First-principles data

ordered ZnSe$_{0.5}$S$_{0.5}$ (space group P3m1), (4+4) SL
functional: CHGNet 0.3.0 (machine-learned potential)
V/N: 21.9 Å^3/atom

SeTeW, sheet, two monolayers stacked with a 180° twist, tellurium over hollow sites
functional: PET-MAD-S 1.6+D3(BJ) (machine-learned potential)
interlayer binding energy E$_{b}$ of the two sheets: 0.426 J/m2

Cs$_{2}$F$_{6}$HgPb (space group P4/mmm), (1+1) SL
functional: PBE
harmonic mean of the directional hole effective masses: 0.498 m0
G$_{H}$: 16.34 GPa
VRH Young's modulus: 43.45 GPa
Poisson's ratio (Hill): 0.330
isotropic aggregate V$_{P}$: 3.291 km/s
aggregate shear-wave velocity V$_{S}$: 1.659 km/s

CHfNZr (space group Pm), (2+2) SL
functional: PET-MAD-S 1.6 (machine-learned potential)
G$_{H}$: 160.0 GPa
VRH Young's modulus: 382.9 GPa
Poisson's ratio (Hill): 0.197
isotropic aggregate V$_{P}$: 6.530 km/s
aggregate shear-wave velocity V$_{S}$: 4.013 km/s
θ$_{D}$^el: 570.3 K

WO2, sheet, two layers, turned 180°, O over W
functional: rev-vdW-DF2
unit-cell parameter a: 2.831 Å
average nearest-neighbor distance: 2.051 Å
vertical height h between the lowest and highest atoms: 7.537 Å
centre-to-centre interlayer spacing: 5.059 Å

ordered AlP$_{0.5}$As$_{0.25}$Sb$_{0.25}$ (space group I$\bar{4}$)
functional: RPBE+D3
theoretical bandgap energy: 1.27 eV

CsCl-type AuMg
functional: PBE+D4
theoretical bandgap energy: 0.00 eV

BiSbSe$_{3}$, sheet, two monolayers stacked with a 180° twist, selenium above bismuth
functional: PBE+D3(BJ)
remark: doubtful
electron affinity (EA): 5.02 eV

ordered Hf$_{0.5}$Zr$_{0.5}$STe$_{0.5}$Se$_{0.5}$ (space group P3m1), (4+4) SL
functional: PBEsol
remark: doubtful: it includes the strain energy of another functional's geometry
formation energy: -1.35 eV atom⁻¹

Cl$_{8}$HfSn (space group P$\bar{1}$), (2+2) SL
functional: LDA
remark: doubtful
harmonic mean of the directional hole effective masses: 1.884 m0

diamond-cubic Ge (space group Fd-3m)
functional: PBE
G$_{H}$: 44.64 GPa
VRH Young's modulus: 107.6 GPa
c$_{11}$: 104.8 GPa
c$_{12}$: 38.99 GPa
c$_{44}$: 54.75 GPa
experiment: shear modulus 55 GPa (polycrystal, 298 K), Young's modulus 132 GPa, C11 128.4 GPa (single crystal, 298 K, adiabatic), C12 48.3 GPa (single crystal, 300 K), C44 66.7 GPa (300 K)

AlIrMo$_{6}$ (space group Pm$\bar{3}$), (1+1) SL
functional: r2SCAN
density: 10.79 g cm⁻³
average nearest-neighbor distance: 2.534 Å
unit-cell parameter a: 4.964 Å
mean separation ⟨d⟩ between iridium and its 12 closest neighbors: 2.781 Å
mean separation ⟨d⟩ between aluminum and its 12 closest neighbors: 2.769 Å

CuLiO$_{6}$Ta$_{2}$ (space group R$\bar{3}$), (2+2) SL
functional: PBEsol
θ$_{D}$^el: 455.6 K

Cr3Si-type HgZr$_{3}$
functional: PBE
DOS within ~0.4 eV of E$_{F}$: 0.793 states/eV per atom

CdMnN$_{2}$P$_{2}$Sn$_{2}$ (space group P3m1), (1+1) SL
functional: PET-OMat-S (machine-learned potential)
c$_{11}$: 56.63 GPa
c$_{12}$: 22.37 GPa
c$_{13}$: 16.63 GPa
c$_{33}$: 37.37 GPa
c$_{44}$: -47.50 GPa

Sc4AlGaN6 (space group Pmmn), 2 + 2 superlattice
functional: PBE
harmonic mean of the directional hole effective masses: 0.414 m0

SSeZr, sheet, two monolayers stacked with a 180° twist, sulfur above selenium
functional: PBE+D3(BJ)
remark: doubtful
electron affinity (EA): 5.36 eV

Br$_{3}$CsMg (space group P6$_{3}$/mmc)
functional: PBEsol
density: 4.124 g cm⁻³
average nearest-neighbor distance: 2.885 Å
unit-cell parameter a: 7.552 Å
unit-cell parameter c: 6.471 Å
mean separation ⟨d⟩ between magnesium and its 6 closest neighbors: 2.662 Å

HgPbSTe (space group P3m1)
functional: PBE
formation energy: -0.15 eV atom⁻¹

Re6GaIr (space group P4/mmm), 1 + 1 superlattice
functional: PBEsol
formation energy: 0.11 eV atom⁻¹

ZrTiTa2Si3Ge (space group Pm), 1 + 1 superlattice
functional: optB88-vdW
DOS within ~0.4 eV of E$_{F}$: 0.540 states/eV per atom

Br$_{3}$CdCl$_{3}$Cs$_{2}$Pb (space group R3m), (1+1) SL
functional: PET-OMAD-S (machine-learned potential)
V/N: 34.0 Å^3/atom

ordered In$_{0.5}$Ga$_{0.5}$P$_{0.5}$As$_{0.5}$ (space group Pmm2), (3+3) SL
functional: PET-OMAD-S (machine-learned potential)
compression modulus: 64 GPa

HfNbSi$_{8}$TiV (space group Amm2), (2+2) SL
functional: LDA
DOS within ~0.4 eV of E$_{F}$: 0.462 states/eV per atom

S$_{2}$Sn, sheet, bilayer, one layer rotated by 180°, S directly above S
functional: PBE+D3(BJ)
unit-cell parameter a: 3.654 Å
average nearest-neighbor distance: 2.579 Å
vertical height h between the lowest and highest atoms: 9.581 Å
centre-to-centre interlayer spacing: 6.613 Å

Bi$_{2}$Te$_{3}$, sheet
functional: PBE+D3(BJ)
unit-cell parameter a: 4.341 Å
average nearest-neighbor distance: 3.089 Å
vertical height h between the lowest and highest atoms: 7.577 Å

AgAuNb$_{2}$Sc$_{2}$ (space group Cm)
functional: r2SCAN
DOS within ~0.4 eV of E$_{F}$: 0.720 states/eV per atom

CrMo$_{2}$N$_{4}$V (space group P$\bar{3}$m1), (1+1) SL
functional: MACE-MPA-0 (machine-learned potential)
V/N: 9.4 Å^3/atom

ordered Zr$_{0.5}$Ti$_{0.5}$S$_{2}$ (space group P$\bar{3}$m1)
functional: PBE+D3(BJ)
formation energy: -1.52 eV atom⁻¹

ordered Hf$_{0.5}$Ti$_{0.5}$ (space group P$\bar{6}$m2), (1+1) SL
functional: WC
DOS within ~0.4 eV of E$_{F}$: 1.090 states/eV per atom

O$_{2}$Pt, sheet, untwisted bilayer, O over a subsurface O site of the other layer
functional: vdW-DF-C09
electron affinity (EA): 5.62 eV

Cu$_{6}$GaSn (space group P$\bar{3}$m1), (2+2) SL
functional: SevenNet-0 (machine-learned potential)
G$_{H}$: 23.54 GPa
VRH Young's modulus: 66.18 GPa